DFT results

We ran LAK on orthorhombic ordered PbGe0.75Sn0.25 [Cmm2, orthorhombic] and found that its density of states within about 0.2 eV of the Fermi level is 0.210 states/eV per atom.

When trigonal Nb2Ti3Cu4 [P-3m1, trigonal] (with the lattice vectors of Nb2Ti3Mo4) is calculated with rSCAN, the density of states within about 0.2 eV of the Fermi level is 1.393 states/eV per atom.

When hexagonal PuS [P6_3/mmc, hexagonal] (NiAs-type input structure) is calculated with PBEsol+SOC, the density of states within about 0.2 eV of the Fermi level is 2.630 states/eV per atom, the largest spin moment on one atom is 4.925 μB, the largest orbital moment on one atom, in size is 2.202 μB and the energy relative to the Pm-3m structure is -72.67 meV/atom.

We ran r2SCAN+rVV10 on tetragonal TaPd8 [I4/mmm, tetragonal] and found that its density of states within about 0.2 eV of the Fermi level is 0.694 states/eV per atom.

When orthorhombic Na4Ga3Ge [Pmm2, orthorhombic] is calculated with vdW-DF2, the density of states within about 0.2 eV of the Fermi level is 0.421 states/eV per atom.

When rhombohedral VTiCN [R3m, rhombohedral] (with the lattice vectors of VHfCN) is calculated with DFT-LDA, the density of states within about 0.2 eV of the Fermi level is 0.519 states/eV per atom and the mean Fermi velocity is 3.640 10⁵ m/s.

When tetragonal LaW2SiGeC [P4mm, tetragonal] is calculated with HISS, the density of states within about 0.2 eV of the Fermi level is 0.242 states/eV per atom.

We ran DFT-LDA on tetragonal Ti3Cu4 [I4/mmm, tetragonal] (ε_biax = -2.4% in the (001) plane) and found that its density of states within about 0.2 eV of the Fermi level is 0.631 states/eV per atom, its spin polarisation near the Fermi level is -0.95 % and its largest spin moment on one atom is 0.083 μB. When unstrained Ti3Cu4 (I4/mmm) is measured, the ordered moment is 0.17 μB (single crystal, for Ti, 5 K, single-crystal neutron diffraction).

We ran LDA (VWN) on hexagonal AgCu3Au3In [P-6m2, hexagonal] and found that its density of states within about 0.2 eV of the Fermi level is 0.235 states/eV per atom.

When tetragonal Ti4NiAg [P4/mmm, tetragonal] (ε_biax = -1% in the (110) plane) is calculated with DFT (PBEsol), the density of states within about 0.2 eV of the Fermi level is 0.663 states/eV per atom, the energy relative to the unstrained cell is 1.561 meV/atom and the mean in-plane stress, positive in tension is -1.736 GPa.

When cubic SrMoO3 is calculated with DFT (PBEsol), the density of states within about 0.2 eV of the Fermi level is 0.355 states/eV per atom, the shear modulus (Hill average) is 87.74 GPa, the Young's modulus (Hill average) is 229.9 GPa, the elastic constant C11 is 387.2 GPa, the elastic constant C12 is 109.2 GPa and the elastic constant C44 is 63.91 GPa. When SrMoO3 (Pm-3m) is measured, the shear modulus is 70 GPa (cubic perovskite).

When tetragonal LaRhIn4Si2 [P4/mmm, tetragonal] is calculated with HSE06 hybrid DFT, the density of states within about 0.2 eV of the Fermi level is 0.234 states/eV per atom, the shear modulus (Hill average) is 30.12 GPa, the Young's modulus (Hill average) is 80.70 GPa, the elastic constant C11 is 110.0 GPa, the elastic constant C12 is 72.88 GPa and the elastic constant C13 is 65.07 GPa.